r²SCAN+rVV10 run on AgBiP2S6 (space group No. 4) finished: cell volume per atom = 21.7 Å3/atom [experiment: AgBiP2S6 (P-1): volume = 21.67 Å³/atom (293 K, diffraction)]
r2SCAN run on NdMgSi2 (space group No. 141) finished: cell volume per atom = 20.8 Å3/atom
r2SCAN run on Zr4PtC3 (space group No. 194) finished: cell volume per atom = 14.7 Å3/atom
PBEsol run on BaNiC2 (space group No. 129) finished: cell volume per atom = 20.3 Å3/atom
r2SCAN run on HoCoSn (space group No. 62) finished: cell volume per atom = 20.6 Å3/atom
r²SCAN+rVV10 run on CaY2HfTe6 (space group No. 12) finished: cell volume per atom = 33.8 Å3/atom
r²SCAN+rVV10 run on LaSCl (space group F-43m) finished: cell volume per atom = 26.5 Å3/atom [experiment: LaSCl (Pbcm): volume = 28.01 Å³/atom (diffraction)]
r2SCAN run on Ba3FeNb32O56 (space group P1) finished: cell volume per atom = 12.5 Å3/atom